| crystal | space group | system | method | remark | result | lab value |
|---|---|---|---|---|---|---|
| Al2GaInN4 | P3m1 | m/n superlattice, m = 2, n = 2 | LDA | - | average volume per atom 12 Å³ per atom | - |
| FeRuSiP | Pm | 1 + 1 superlattice | r²SCAN | - | net magnetic moment μ 0.2 μB per atom | - |
| AgAuPdSn | Pmn21 | - | rSCAN | - | average volume per atom 18 Å³ per atom | - |
| MoS2Se2Ti2W | P3m1 | m/n superlattice, m = 1, n = 1 | PET-OMAD-S (machine-learned potential) | - | average volume per atom 15 Å³ per atom | - |
| TiCrN2 | P4/nmm | 2 + 2 superlattice | GGA-PBEsol | not the ground state | average volume per atom 9 Å³ per atom | - |
| As2CdMgP2Si2 | C2 | m/n superlattice, m = 1, n = 1 | HSE06@PBE | - | calculated E_gap 2.0 eV | - |
| Cd2Hg2S3Se3Zn2 | Pm | m/n superlattice, m = 1, n = 1 | GGA-PBEsol | - | D_calc 6.096 g/cm^3; mean nearest-neighbor separation 2.471 Å; length of lattice vector a 7.108 Å; b-axis lattice constant 4.107 Å; lattice constant c 10.17 Å; cell angle beta (conventional cell) 90.01 ° | - |
| BrCsGeI2 | Pmmm | - | GGA-PBEsol | - | length of lattice vector a 4.332 Å; b-axis lattice constant 5.462 Å; lattice constant c 7.944 Å; D_calc 4.764 g/cm^3; mean nearest-neighbor separation 3.085 Å; average nearest-neighbor distance around Ge (CN = 6) 2.907 Å | - |
| MoSTe | - | sheet | HSEsol | - | calculated Eg^dir 2.087 eV | - |
| ZrSeTe | - | sheet, two layers, parallel, Se over Se | LDA+SOC | doubtful | electron work function 5.1 eV | - |
| lead dibromide | - | sheet, bilayer, 0° twist, Br atop Br | optB88-vdW | - | E_vac − E_VBM 7.1 eV | - |
| C4GeSiSn2 | P3m1 | m/n superlattice, m = 1, n = 1 | GGA-PBE | - | D_calc 5.793 g/cm^3; mean nearest-neighbor separation 2.005 Å; length of lattice vector a 3.385 Å; lattice constant c 11.15 Å; average nearest-neighbor distance around Si (CN = 4) 1.996 Å; average nearest-neighbor distance around Ge (CN = 4) 2.037 Å | - |
| IrPd | P-6m2 | m/n superlattice, m = 1, n = 1 | MS2 | - | calculated E_gap 0.0 eV | - |
| Co2Ir2PtRu | Pm | m/n superlattice, m = 2, n = 2 | LDA | doubtful | net magnetic moment μ 0.5 μB per atom | - |
| AsB2Sb | R3m | - | PET-OMAD-S (machine-learned potential) | - | formation energy 0.2 eV/atom | - |
| W2TiRuIr4 | Pmm2 | 2 + 2 superlattice | GGA-PBEsol | - | electronic DOS in a window of about ±0.4 eV centered on the Fermi energy 0.750 states/eV per atom | - |
| SSeZn2 | P3m1 | - | HSE06@PBE | - | calculated E_gap 2.6 eV | - |
| cubic strontium dichloride | - | - | PET-MAD-S 1.6 (machine-learned potential) | - | modulus of rigidity (Hill average) 14.91 GPa; VRH-averaged elastic modulus E 39.65 GPa; C11 74.93 GPa; C12 20.72 GPa; C44 9.76 GPa; Poisson's ratio (Voigt–Reuss–Hill average) 0.330 | shear modulus 14.34 GPa (fluorite, 300 K, Hill average of single-crystal constants, pulse ultrasonic elastic constants), C11 70.2 GPa, C12 17.3 GPa (195 K, ultrasonic pulse echo), C44 9.72 GPa, Poisson's ratio 0.327 (fluorite, single crystal, 298 K, isotropic Hill average from single-crystal elastic constants, Brillouin scattering) |
| Co4IrPdPt2 | P2/m | m/n superlattice, m = 1, n = 1 | SevenNet-0 (machine-learned potential) | - | formation energy 0.0 eV/atom | - |
| MoN2Ti | P-6m2 | - | revTPSS | doubtful: it includes the strain energy of another functional's geometry | formation energy -1.1 eV/atom | - |
| Pd2PtSnTe4 | Pm | m/n superlattice, m = 1, n = 1 | PET-OMAD-S (machine-learned potential) | - | formation energy -0.2 eV/atom | - |
| AlAsGaP | R3m | m/n superlattice, m = 1, n = 1 | r²SCAN | doubtful: it includes the strain energy of another functional's geometry | formation energy -0.6 eV/atom | - |
| O4SnTi | I-4m2 | m/n superlattice, m = 1, n = 1 | GGA-PBEsol | - | D_calc 5.027 g/cm^3; mean nearest-neighbor separation 1.985 Å; length of lattice vector a 3.847 Å; lattice constant c 10.29 Å; average nearest-neighbor distance around Ti (CN = 6) 1.979 Å; average nearest-neighbor distance around Sn (CN = 6) 2.050 Å | - |
| MnNi3Al2Zn2 | P4/mmm | 4 + 4 superlattice | MACE-MPA-0 (machine-learned potential) | - | C44 111.0 GPa; Poisson's ratio (Voigt–Reuss–Hill average) 0.346; polycrystalline longitudinal sound velocity 5.162 km/s; transverse sound velocity vt of the polycrystalline aggregate 2.507 km/s; Debye characteristic temperature from elastic data 362.7 K | - |
| ClFTi | P6_3/mmc | - | GGA-PBEsol | - | electronic DOS in a window of about ±0.4 eV centered on the Fermi energy 0.710 states/eV per atom; spin polarization near the Fermi level 48.33 %; largest single-site spin moment (m_max) 0.730 μB | - |
| scandium(III) nitride | Fm-3m | - | LDA | - | average volume per atom 11 Å³ per atom | volume 10.94 Å³/atom (diffraction) |
| BaSrMn2O6 | P-6m2 | 1 + 1 superlattice | r²SCAN | - | largest single-site spin moment (m_max) 2.806 μB | - |
| Br6Cs2GeSn | P4/mmm | m/n superlattice, m = 2, n = 2 | PET-MAD-S 1.6 (machine-learned potential) | - | average volume per atom 37 Å³ per atom | - |
| lanthanum yttriate | P3m1 | m/n superlattice, m = 3, n = 3 | GGA-PBEsol | - | average volume per atom 15 Å³ per atom | - |
| C2SiTa | I-42d | - | PET-OMAD-S (machine-learned potential) | - | C44 82.39 GPa; maximum zone-centre phonon frequency ω_max of the modelled cell 736.6 cm^-1 | - |
| Cd2AsI | - | sheet, two layers, parallel, I over As | HSE06@PBE | - | calculated E_gap 0.8 eV | - |
| CNNbZr | Pmmm | m/n superlattice, m = 3, n = 3 | GGA-PBE | - | D_calc 7.410 g/cm^3; mean nearest-neighbor separation 2.254 Å; length of lattice vector a 3.220 Å; b-axis lattice constant 4.541 Å; lattice constant c 9.663 Å; average nearest-neighbor distance around N (CN = 6) 2.282 Å | - |